When tetragonal Y2AuIn [P4/mmm] is calculated with BEEF-vdW, the density of states within about 0.2 eV of the Fermi level is 0.670 states/eV per atom.
When CoI3 [R-3] (at 4.5 GPa) is calculated with DFT (LDA), the calculated band gap is 0.3 eV.
We ran DFT-PBEsol on tetragonal CuGaCl4 [I-4] and found that its volume is 25 Å³/atom. Measurements on CuGaCl4 (P-42c) find a volume of 24.90 Å³/atom (288 K, diffraction).
We ran MACE-MPA-0 (machine-learned potential) on cubic ScZrGa4 [F-43m] and found that its volume is 17 Å³/atom.
We ran vdW-DF-cx on monoclinic KNaLi2Be4P4 [C2/m] and found that its hole mass (harmonic mean over directions) is 0.445 m_e.
When hexagonal sodium yttrium oxide [P6_3/mmc] is calculated with DFT-HSE06, the volume is 14 Å³/atom. Experiment gives NaYO2 (C2/c) a volume of 13.62 Å³/atom (diffraction).
We ran HISS on tetragonal SrRuIrAs2 [I-4m2] and found that its density of states within about 0.2 eV of the Fermi level is 0.264 states/eV per atom.
When orthorhombic Ga5N2As3 [Imm2] is calculated with DFT-PBEsol, the volume is 17 Å³/atom.
We ran r2SCAN-L on tetragonal AgIn [I4_1/amd] and found that its density of states within about 0.2 eV of the Fermi level is 0.345 states/eV per atom and its mean Fermi velocity is 11.16 10⁵ m/s.
When monoclinic Cu2ZnIn2Se3S2 [Cm] is calculated with PET-OMAD-S (machine-learned potential), the formation energy is -0.5 eV/atom.
We ran rev-vdW-DF2 on Pb2SnSTe2 [Imm2] and found that its highest zone-centre vibration of the computed cell is 161.9 cm⁻¹.
When InAl3PSb3 [R3m] (on the lattice of GaAl3PSb3) is calculated with DFT-r2SCAN, the mean distance to the nearest neighbour is 2.540 Å and the mean distance from the In site to its 4 nearest neighbours is 2.628 Å.